First-principles data

At the G0W0@r²SCAN level, Tl₃HoS₃ [P2₁/m, No. 11] (remark: 4f levels left out) shows a least direct gap by G0W0 from r2SCAN of 2.70 eV and an excess of the least direct gap over the band gap by G0W0 from r2SCAN of 0.75 eV.

According to G0W0@r²SCAN, Ca₂ZrO₄ [Pbam, No. 55] has a least direct gap by G0W0 from r2SCAN of 6.24 eV and an excess of the least direct gap over the band gap by G0W0 from r2SCAN of 0.00 eV.

According to G0W0@r²SCAN, Al2GeO5 [Pnnm] has a least direct gap by G0W0 from r2SCAN of 7.18 eV and an excess of the least direct gap over the band gap by G0W0 from r2SCAN of 0.00 eV.

According to G0W0@r²SCAN, Föppl-structure dilithium peroxide (start: r²SCAN) has a least direct gap by G0W0 from r2SCAN of 6.15 eV and an excess of the least direct gap over the band gap by G0W0 from r2SCAN of 0.00 eV. In the lab, it shows an optical gap of 3.0 eV (powder, 295 K, UV/Vis diffuse reflectance).

At the G0W0@r²SCAN level, K₂HgSiTe₄ [I4̄2m, No. 121] shows a least direct gap by G0W0 from r2SCAN of 1.88 eV and an excess of the least direct gap over the band gap by G0W0 from r2SCAN of 0.06 eV.

At the G0W0@r²SCAN level, Cs₂CuTaSe₄ [Fddd, No. 70] (start: r²SCAN) shows a least direct gap by G0W0 from r2SCAN of 3.49 eV and an excess of the least direct gap over the band gap by G0W0 from r2SCAN of 0.29 eV.

According to G0W0@r²SCAN, SrZn₂P₂ [P3̄m1, No. 164] (start: r²SCAN) has a least direct gap by G0W0 from r2SCAN of 1.88 eV and an excess of the least direct gap over the band gap by G0W0 from r2SCAN of 0.209 eV. When it is measured, the smallest direct gap is 1.89 eV (powder, diffuse reflectance).

According to G0W0@r²SCAN, CaGe(BO₃)₂ [R3̄, No. 148] (start: r²SCAN) has a least direct gap by G0W0 from r2SCAN of 8.11 eV and an excess of the least direct gap over the band gap by G0W0 from r2SCAN of 0.23 eV.